compound, space group, system, method, remark, computed band gap [eV], observed
PdHfSb, P-62m, "+1% biaxial strain parallel to (0001), zero out-of-plane strain", PBEsol, -, 0.00, -
NiFe, P4/mmm, lattice fixed to that of FePt, r2SCAN-L, -, 0.00, -
Al2PAs, R3m, biaxially strained by -2.4% in the (10-10) plane, evGW0@r2SCAN, -, 1.96, -
AuBiF6, Fm-3m, -, HSE06, -, 0.00, -
AgNiBa4O8, Cmmm, under uniaxial strain of +2% in the [100] direction, r2SCAN, -, 0.00, -
SnAl2PbO6, P4/mmm, lattice fixed to that of BaAl2SnO6, rSCAN, -, 0.00, -
indium disilicate (In2Si2O7), C2/m, -, HSE06, -, 4.71, -
Cu5Ge, R32, under uniaxial strain of +1.5% in the [11-20] direction, HSE06, -, 0.00, -
silicon tetrachloride (SiCl4), I-43m, external pressure of 0.5 GPa, HSE06+D3, -, 7.21, -
Zr3NbMg2C2, P3m1, P3m1 order with 17% unlike pairs, HSE06, -, 0.00, -
Lu3CaSe4, Cmmm, -, HSE06, -, 0.00, -
Ba4AsTe3, Pm-3m, on the lattice of Ba4AsSe3, LDA, -, 0.00, -
Sr4Ba2N3H3, C2/m, biaxially strained by +1% in the (010) plane, HSE03, -, 2.41, -
Mo2W2STe7, P3m1, -, HSE06, -, 0.50, -
B8 magnesium telluride, -, under uniaxial strain of +1% in the [1-100] direction, SCAN0, -, 2.43, unstrained MgTe (F-43m): band gap 3.5 eV (quoted in the Experimental column of Table 1)
MnRuRhGa, R3m, at 3 GPa, PBEsol, -, 0.00, -
PtPd2C2, C2, -, HSE06, -, 0.00, -
lithium barium orthosilicate (Li2BaSiO4), I-42m, biaxially strained by +2% in the (100) plane, HSE06, -, 6.25, -
PbSnO3, Fd-3m, at 4 GPa, HISS, -, 0.00, "PbSnO3 (Fd-3m) at ambient pressure: band gap 2.8 eV (powder, UV-vis diffuse reflectance)"
Cd2SnZn2Te5, Cm, -, rev-vdW-DF2, "doubtful: the cells may differ in a second way, such as a distortion that only some of them made, so their differences needn't come from the stated change", 0.81, -
NTe, Cmcm, started as Cmcm, HSE06, -, 0.00, -
Ca4As2HBr, R-3m, "R-3m-ordered, unlike-pair fraction 40%", r2SCAN, -, 1.76, -
InCo6Mn5, Cmmm, -, BEEF-vdW, -, 0.00, -
Co3Ga, Fm-3m, -, r2SCAN, -, 0.00, -
AlIn3As2Sb2, P3m1, -, r2SCAN0, -, 0.83, -
tetragonal platinum(II) sulfide, -, "+1.5% biaxial strain parallel to (001), zero out-of-plane strain", GW (G0W0 from PBE), -, 1.11, "PtS (tetragonal, B17, P42/mmc): band gap 0.64 eV (polycrystal, thermal gap, p-type)"
SnMgLi2, F-43m, -, sX-LDA, -, 0.00, -
W3Se4, P6_3/m, -, r2SCAN, -, 0.00, -
cubic perovskite NiTlF3, Pm-3m, -, Hartree-Fock, -, 11.29, -
C6H11AuCl2S3, P2_12_12_1, -, LDA, -, 3.11, -
Zn3Au8, C2/m, -, AM05, -, 0.00, -
Sn4CuPt3Ba2, P-4m2, -, HSE06, -, 0.00, -